DFT results

formula & symmetry & case & theory & remark & highest Γ-point phonon frequency [cm^-1] & measured \\
\hline
HgSiNP & No. 156 & +0.75% strain applied along the [11-20] axis & GGA-PBE & without LO-TO splitting & 913 & - \\
bromargyrite (AgBr) & - & - & GGA-PBE & without LO-TO splitting & 74 & highest zone-centre phonon = 85 cm⁻¹ (25 K, far-infrared reflection) \\